tetragonal LaCo2SnSi (space group I4mm, tetragonal)
functional: r2SCAN+rVV10
density of electronic states g(E) within roughly 0.2 eV on either side of the Fermi level: 0.600 states/eV per atom

tetragonal La2PtSe (space group P4/mmm, tetragonal)
functional: mBEEF
formation energy: -1.62 eV per atom

hexagonal TiTa2AlC2 (space group P6_3/mmc, hexagonal), lattice parameters set to TiMo2AlC2 values
functional: PBEsol
calculated VBM–CBM gap: 0.00 eV

tetragonal Ga4AlAs5 (space group I-4, tetragonal)
functional: PBEsol
wavenumber of the lowest-lying optical phonon at the Brillouin zone centre (negative if imaginary): 87.10 cm-1

trigonal V4Cu2CN (space group P-3m1, trigonal)
functional: r2SCAN+SOC
volume per atom: 11.2 Å^3/atom

orthorhombic Ta3Nb5Pt2 (space group Amm2, orthorhombic)
functional: PBEsol
density of electronic states g(E) within roughly 0.4 eV on either side of the Fermi level: 1.023 states/eV per atom
G_VRH: 54.62 GPa
E_Hill: 150.8 GPa
highest Gamma-point phonon wavenumber of the calculated cell: 231.8 cm-1
Ta4Pt–Nb4Pt mixing energy (Fmmm endmembers as reference): 2.204 meV atom⁻¹
VRH Poisson's ratio: 0.380

monoclinic PNO (space group Cc, monoclinic), +3% biaxial strain parallel to (001)
functional: HSE06
a-axis lattice constant: 6.818 Å
cell length b: 6.826 Å
lattice constant c: 4.656 Å
density: 2.530 g/cm^3
mean distance to the closest neighbouring atom: 1.564 Å
shortest N–neighbor distance in the first coordination shell: 1.550 Å

rhombohedral BaPd2Ga (space group R-3m, rhombohedral)
functional: HSE06
volume per atom: 23.8 Å^3/atom

PbCdS2 (space group P3m1)
functional: rVV10
calculated VBM–CBM gap: 1.13 eV

InAu2Sb (space group Pm), -1.5% uniaxial strain along [010]
functional: HSE06
remark: doubtful: it relaxed to a cell whose proportions differ from the given one's by over 8%
density of electronic states g(E) within roughly 0.2 eV on either side of the Fermi level: 0.316 states/eV per atom
average Fermi velocity: 10.35 10⁵ m/s
strain-induced change in total energy: 0.668 meV atom⁻¹
uniaxial stress (+ tensile, − compressive): -0.495 GPa

BN (space group F-43m)
functional: rVV10
calculated lowest direct bandgap: 8.759 eV
measured: BN (hexagonal (h-BN), P63/mmc): smallest direct gap 6.45 eV (film, doped, 300 K, photocurrent excitation spectroscopy)

orthorhombic HgP2 (space group Pna2_1, orthorhombic), ε_[001] = -0.75%, uniaxial
functional: HSE06
calculated lowest direct bandgap: 2.077 eV

cubic Cu7Ge (space group Fm-3m, cubic), strained +2.25% in shear between [110] and [001]
functional: BEEF-vdW
density of electronic states g(E) within roughly 0.2 eV on either side of the Fermi level: 0.270 states/eV per atom
strain-induced change in total energy: 1.459 meV atom⁻¹
shear stress: 1.647 GPa

orthorhombic ZnBiI (space group Cmcm, orthorhombic), ε_[001] = +1.6%, uniaxial
functional: LDA
strain-induced change in total energy: 1.033 meV atom⁻¹
uniaxial stress (+ tensile, − compressive): 0.617 GPa

hexagonal TiPdGe (space group P-62m, hexagonal)
functional: rev-vdW-DF2
remark: without LO-TO splitting
top zone-centre optical mode: 256 cm-1

rhombohedral ZnSnSSe (space group R-3m, rhombohedral)
functional: r2SCAN
density of electronic states g(E) within roughly 0.2 eV on either side of the Fermi level: 0.071 states/eV per atom

monoclinic PtPdIn (space group C2/m, monoclinic)
functional: LDA
density of electronic states g(E) within roughly 0.2 eV on either side of the Fermi level: 0.332 states/eV per atom

cubic V6PtAl (space group Pm-3, cubic)
functional: PBEsol
compression modulus: 208 GPa

triclinic AlGa3Se8 (space group P1, triclinic)
functional: r2SCAN+D3(BJ)
density: 4.661 g/cm^3
mean distance to the closest neighbouring atom: 2.368 Å
a-axis lattice constant: 6.215 Å
cell length b: 6.913 Å
lattice constant c: 8.264 Å
mean separation ⟨d⟩ between gallium and its 4 closest neighbors: 2.438 Å

monoclinic LaYO3 (space group P2_1/m, monoclinic)
functional: HSE06
calculated lowest direct bandgap: 4.213 eV

rhombohedral SnBi2Se2Te2 (space group R3m, rhombohedral), -1.6% biaxial strain parallel to (0001)
functional: optB86b-vdW
volume per atom: 30.8 Å^3/atom

monoclinic Ta6C5 (space group C2/m, monoclinic)
functional: r2SCAN
remark: without LO-TO splitting
top zone-centre optical mode: 719 cm-1

Hg2SnGeAs2P2 (space group C2)
functional: PBEsol
shear sound speed (polycrystalline): 2.089 km/s
elastic Debye temperature θ_D: 237.6 K

monoclinic Cu4AgIn (space group C2/m, monoclinic), lattice parameters set to Au4AgIn values
functional: HSE06
calculated VBM–CBM gap: 0.00 eV

tetragonal MoFe3Si2 (space group P4/mmm, tetragonal), ε_[001] = +0.8%, uniaxial
functional: HISS
density of electronic states g(E) within roughly 0.2 eV on either side of the Fermi level: 0.252 states/eV per atom

tetragonal Y2ZnAlC (space group P4/mmm, tetragonal)
functional: PBEsol
remark: without LO-TO splitting
top zone-centre optical mode: 835 cm-1

tetragonal Mg4AuTl (space group I422, tetragonal)
functional: SCAN
volume per atom: 21.5 Å^3/atom

monoclinic SbAlB2P4 (space group Pm, monoclinic), lattice parameters set to GaAlB2P4 values
functional: PET-OMat-S (machine-learned potential)
wavenumber of the lowest-lying optical phonon at the Brillouin zone centre (negative if imaginary): 59.08 cm-1

orthorhombic Mg2LiCuV2O8 (space group Amm2, orthorhombic)
functional: LDA
remark: doubtful: it includes the strain energy of another functional's geometry
formation energy: -2.60 eV per atom

AgZnSH (space group R-3m), on the lattice of NaZnSH
functional: r2SCAN
wavenumber of the lowest-lying optical phonon at the Brillouin zone centre (negative if imaginary): -98.03 cm-1
average ε_∞: 6.829
n_avg (long-wavelength limit, mean over directions): 2.613
Δn (n_e − n_o): 0.019

ZrTiZn2Cu2In2 (space group P-4m2)
functional: PBEsol
wavenumber of the lowest-lying optical phonon at the Brillouin zone centre (negative if imaginary): 52.52 cm-1
ρ_ab (phonon-limited, 300 K): 34.33 uOhm cm
phonon-limited resistivity along the c axis at 300 K: 35.96 uOhm cm
electron-phonon coupling parameter: 0.349
electronic MFP λ_e (T = 300 K): 5.993 nm

trigonal Ca3Cd2Cu2As4 (space group P-3m1, trigonal)
functional: PBEsol
wavenumber of the lowest-lying optical phonon at the Brillouin zone centre (negative if imaginary): 48.79 cm-1